{"formula": "AgI", "sg": "Fm-3m", "xc": "r2SCAN+D4", "atomic volume [Å³ per atom]": 28.2, "measured": "AgI (P6mm): volume = 34.45 Å³/atom (diffraction)"}
{"formula": "Li3Ni4Al3O10", "sg": "P2/m", "xc": "r2SCAN+U", "atomic volume [Å³ per atom]": 8.5}